First-principles data

Formula	Space group	System	observed	Theory	Remark	Result
Ge2Sc2Te5	P-3m1, trigonal	-	-	HSEsol	-	calculated minimum direct energy gap 1.115 eV
AlGaN2	Pmn21, orthorhombic	-	-	GLLB-SC	-	electron effective mass m* 0.27 mₑ
AlInCo4Fe2	R-3m, rhombohedral	-	-	PBE	-	calculated VBM–CBM gap 0.0 eV
ZnAlPS	R3m	on the lattice of ZnGaPS	-	PBEsol	without LO-TO splitting	highest Γ-point phonon frequency 456 cm⁻¹
CrLiS2	P-3m1, trigonal	-	density 3.26 g/cm³ (ordered NiAs type, X-ray density, X-ray diffraction), a = 3.464, c = 6.037 Å (filled CdI2 type, 293 K)	LDA	not the ground state	mass per unit volume 3.493 g/cm^3; nearest-neighbor distance averaged over all atoms 2.405 Å; lattice parameter a 3.417 Å; c lattice constant 5.784 Å; mean distance between the chromium site and the 6 closest atoms 2.362 Å
Ga5P3As2	Cm, monoclinic	-	-	PBE+D3(BJ)	doubtful	electron effective mass m* 0.08 mₑ
Ge2Sb2S5	Cm, monoclinic	-1% biaxial strain in the (001) plane	-	r²SCAN	-	calculated VBM–CBM gap 0.3 eV
NbV3O8	Immm	-	-	LAK	-	magnetic moment per atom 0.3 μB/atom
B2NAs	P-3m1	on the lattice of B2NP	-	rVV10	-	density of electronic states g(E) within roughly 0.2 eV on either side of the Fermi level 0.239 states/eV per atom
GaInPAs	Pm, monoclinic	+3% biaxial strain in the (100) plane	-	HSE06@PBE	doubtful: the gap is so narrow that the bands may be crossed or inverted	calculated VBM–CBM gap 0.1 eV
In2GeSnO7	Cm, monoclinic	-	-	MACE-MPA-0+D3(BJ) (machine-learned potential)	-	enthalpy of formation -1.8 eV atom⁻¹
TaBiPb2O6	Fm-3m, cubic	-	-	PBE	-	volume per atom 16 Å3/atom
Ge2SSe3	C2, monoclinic	-	-	SCAN	-	calculated VBM–CBM gap 1.8 eV
Mn3CuAu2Sn2	Amm2	+1% uniaxial strain along [100]	-	PET-OMat-S (machine-learned potential)	-	elastic strain energy 0.445 meV per atom; applied uniaxial stress (σ > 0 for tension) 0.848 GPa
FeZrH2	Cmmm, orthorhombic	-	-	PBE	-	magnetic moment per atom 0.1 μB/atom
Au3In3N2Sb2	P4mm	at 2 GPa	-	RPBE	-	density of electronic states g(E) within roughly 0.2 eV on either side of the Fermi level 0.464 states/eV per atom
W3MoO12	P4	-	-	RPBE	doubtful	electron effective mass m* 0.25 mₑ
ZrTiMo2Si4	Pmm2	+2% uniaxial strain along [001]	-	r²SCAN	-	density of electronic states g(E) within roughly 0.2 eV on either side of the Fermi level 0.554 states/eV per atom; elastic strain energy 2.226 meV per atom; applied uniaxial stress (σ > 0 for tension) 2.297 GPa
Mg3Cd5	P3m1	+3% uniaxial strain along [1-100]	-	PBEsol	-	average strain perpendicular to the loading direction -0.992 %
ZnHgS2	P3m1, trigonal	-	-	GLLB-SC	-	directionally averaged hole effective mass (harmonic mean) 0.443 mₑ
AlIn3As4	P-43m	on the lattice of AlGa3As4	-	r²SCAN	-	nearest-neighbor distance averaged over all atoms 2.398 Å; mean distance between the indium site and the 4 closest atoms 2.496 Å
AgSc2GeN4	P-6m2, hexagonal	-	-	PET-MAD-S 1.6 (machine-learned potential)	-	incompressibility 151 GPa
Cs2ZrI6	Fm-3m	-	-	GLLB-SC	-	calculated VBM–CBM gap 3.1 eV
Ge3C	R3m, rhombohedral	at 8 GPa	-	GFN1-xTB (tight binding)	-	electronic DOS g(EF) 0.120 states/eV per atom
MgGeO3 ilmenite	-	-	MgGeO3 (Pbca): optical gap 5.68 eV (polycrystal, 295 K, diffuse reflectance)	HSE06	-	calculated minimum direct energy gap 5.919 eV
AlB5As6	Amm2, orthorhombic	-	-	GFN1-xTB (tight binding)	doubtful: it relaxed to a cell whose proportions differ from the given one's by over 8%	lowest zone-center optical phonon frequency (negative if imaginary) -272.5 cm⁻¹
Sb2Se3	Pnma, orthorhombic	+0.75% uniaxial strain along [010]	unstrained Sb2Se3 (Pnma): smallest direct gap 1.22 eV	GLLB-SC	-	calculated minimum direct energy gap 1.480 eV
Zr2HfSi3C6	P31m, trigonal	on the lattice of HfTi2Si3C6	-	SCAN	doubtful	directionally averaged hole effective mass (harmonic mean) 0.322 mₑ
CaCl2-type CaBr2	Pnnm, orthorhombic	-	volume 32.74 Å³/atom (diffraction)	PBEsol	-	volume per atom 32 Å3/atom
CaTiO2S	P3m1	-	-	GW (G0W0 from PBEsol)	-	calculated VBM–CBM gap 2.8 eV
Pb3Ge13	P3m1	at 2 GPa	-	PBE	-	density of electronic states g(E) within roughly 0.4 eV on either side of the Fermi level 0.172 states/eV per atom
Cr2AgK3O8	P-3m1, trigonal	-	-	SevenNet-0 (machine-learned potential)	-	lowest zone-center optical phonon frequency (negative if imaginary) -34.51 cm⁻¹